Task: estimate the PET-OMat-S (machine-learned potential) result for GeIr2Ni2Si in P-6m2, no. 187.
Answer: ΔEf -0.3 eV per atom

Task: estimate the PET-MAD-S 1.6 (machine-learned potential) result for Ge2Lu2O5 in P-3m1, no. 164 (at p = 3 GPa).
Answer: cell volume per atom 13 Å3/atom

Task: estimate the PBE+U result for Mn2Ag5O6 (manganese silver oxide) in P-31m, no. 162.
Answer: cell volume per atom 13 Å3/atom

Task: estimate the PBE+D3(BJ) result for ClHgNZn in P3m1, no. 156.
Answer: frequency of the lowest Γ-point optical mode (negative values denote imaginary frequencies) 43.79 cm-1

Task: estimate the revPBE+D3(BJ) result for As2Te3 in C2/m.
Answer: cell volume per atom 27 Å3/atom
Experimentally, As2Te3 (C2/m) has a volume of 28.45 Å³/atom (diffraction).

Task: estimate the PET-OMAD-S (machine-learned potential) result for Hf2ZrNbO8 in Pmm2 (+2% uniaxial strain along [100], other dimensions held).
Answer: strain energy 5.244 meV atom⁻¹ and uniaxial normal stress (compression negative) 7.604 GPa

Q: What does DFT (LDA) give for aluminum nitride (AlN) in P-6m2, no. 187?
A: The theoretical lowest direct bandgap is 1.941 eV.
Experiment gives AlN (F-43m) a smallest direct gap of 5.93 eV (film, spectroscopic ellipsometry).

Task: estimate the DFT-PBEsol result for NaAgO (sodium silver oxide) in F-43m, no. 216.
Answer: cell volume per atom 15 Å3/atom
In the lab, NaAgO (I-4m2) shows a volume of 17.37 Å³/atom (diffraction).

Q: What does GLLB-SC give for MgCd2ZnTe4 in Pm (at 6 GPa)?
A: The electron effective mass m* is 0.14 m_e.

Task: estimate the GFN1-xTB (tight binding) result for In2GaP3 in P3m1.
Answer: cell volume per atom 25 Å3/atom

Q: What does DFT (LDA) give for Mo2SeTe3 in P3m1, no. 156?
A: The theoretical lowest direct bandgap is 0.837 eV.

Task: estimate the DFT-PBE result for AuCuV2Te4 (gold copper vanadium telluride) in P-6m2, no. 187.
Answer: theoretical E_gap 0.0 eV

Task: estimate the rev-vdW-DF2 result for AlBN2 in P-6m2, no. 187.
Answer: ΔEf -0.5 eV per atom

Q: What does DFT-PBEsol give for titanium orthosilicate (TiSiO4) in C2, no. 5 (at p = 4 GPa)?
A: The cell volume per atom is 15 Å3/atom.

Q: What does DFT (LDA) give for Al3As2Sb in P3m1, no. 156 (biaxially strained by +0.5% in the (0001) plane)?
A: The electron effective mass m* is 0.19 m_e.

Task: estimate the PET-OMAD-S (machine-learned potential) result for Ge5Si4Sn in Imm2, no. 44 (biaxially strained by +1% in the (001) plane).
Answer: cell volume per atom 23 Å3/atom

Q: What does DFT-PBE give for KLaSi4 in Pmmm?
A: The D(E) averaged from about 0.2 eV below to about 0.2 eV above EF is 0.465 states/eV per atom.

Task: estimate the DFT-PBEsol result for PbGeCSi in P3m1 (-2.4% biaxial strain in the (0001) plane).
Answer: a 3.727 Å, length of lattice vector c 12.64 Å, mass per unit volume 6.987 g/cc, mean NN distance 2.198 Å, minimum first-shell coordination distance d_min of C 1.873 Å and longest C–X distance (X = first-shell neighbor) 2.287 Å

Q: What does DFT (LDA) give for CsCl-type thallium(I) bromide?
A: The theoretical lowest direct bandgap is 1.521 eV.
Experimentally, it has a smallest direct gap of 3.02 eV.

Task: estimate the GW (G₀W₀@PBE) result for alpha-lithium aluminum oxide in R-3m, no. 166 (+0.8% axial strain in the [1-100] direction).
Answer: theoretical lowest direct bandgap 8.867 eV

Task: estimate the DFT-PBE result for Sc3InN4 (scandium indium nitride) in C2/m, no. 12 ((001) in-plane biaxial strain of +2.25%, no out-of-plane cell relaxation).
Answer: hole effective mass (harmonic mean over directions) 0.540 m_e, strain energy 15.58 meV atom⁻¹ and direction-averaged in-plane stress σip (positive for tension) 9.061 GPa

Task: estimate the WC result for Ag2Ga intermetallic in P-62m, no. 189 (remark: doubtful).
Answer: D(E) averaged from about 0.2 eV below to about 0.2 eV above EF 0.293 states/eV per atom

Task: estimate the SevenNet-l3i5 (machine-learned potential) result for CdZnSn2O6 (cadmium zinc tin oxide) in R3, no. 146 (remark: without LO-TO splitting).
Answer: highest-frequency Γ mode without LO–TO splitting 581 cm-1

Task: estimate the PET-OMAD-S (machine-learned potential) result for Be5CdS3Te3 in P3m1, no. 156.
Answer: frequency of the lowest Γ-point optical mode (negative values denote imaginary frequencies) 27.82 cm-1

Task: estimate the DFT (LDA) result for AsBrSn2 in Amm2, no. 38 (remark: without LO-TO splitting).
Answer: highest-frequency Γ mode without LO–TO splitting 184 cm-1

Task: estimate the DFT-PBE result for iron (Fe) in I4/mmm, no. 139 (biaxially strained by +2.4% in the (001) plane).
Answer: ε⊥ (normal to the (001) plane) -1.779 %

Q: What does DFT-PBE give for PbSnSTe in C2/m (-0.5% uniaxial strain along [010]) (remark: doubtful: the gap is so narrow that the bands may be crossed or inverted)?
A: The theoretical lowest direct bandgap is 0.147 eV.

Task: estimate the PET-OMAD-S (machine-learned potential) result for indium(III) nitride (InN).
Answer: ΔEf 0.0 eV per atom
In the lab, it shows a formation enthalpy of -4.2 kcal/mol (298 K).

Task: estimate the SevenNet-l3i5 (machine-learned potential) result for AuSbSn2Te5 in P3m1, no. 156.
Answer: ΔEf -0.2 eV per atom

Task: estimate the DFT-PBE result for Mo3FeN4 (molybdenum iron nitride) in P2/m, no. 10 (-1.5% axial strain in the [010] direction).
Answer: a 4.968 Å, b-axis length 2.802 Å, length of lattice vector c 5.604 Å, mass per unit volume 8.509 g/cc, mean NN distance 2.133 Å and minimum first-shell coordination distance d_min of N 2.123 Å

Q: What does DFT (LDA) give for Al3AsGa2N4 in R3m, no. 160?
A: The theoretical E_gap is 0.0 eV.

Q: What does r²SCAN+D3(BJ) give for AsCd2Cl in P3m1, no. 156 (at p = 1.5 GPa)?
A: The cell volume per atom is 27 Å3/atom.